First-principles data

* FeB-type thorium monosilicide: SCAN volume 24 Å³ per atom; vs experiment: volume = 24.08 Å³/atom (diffraction)
* lanthanum orthophosphate (LaPO₄) [P2₁/c]: revPBE+D3 volume 13 Å³ per atom; vs experiment: volume = 12.74 Å³/atom (diffraction)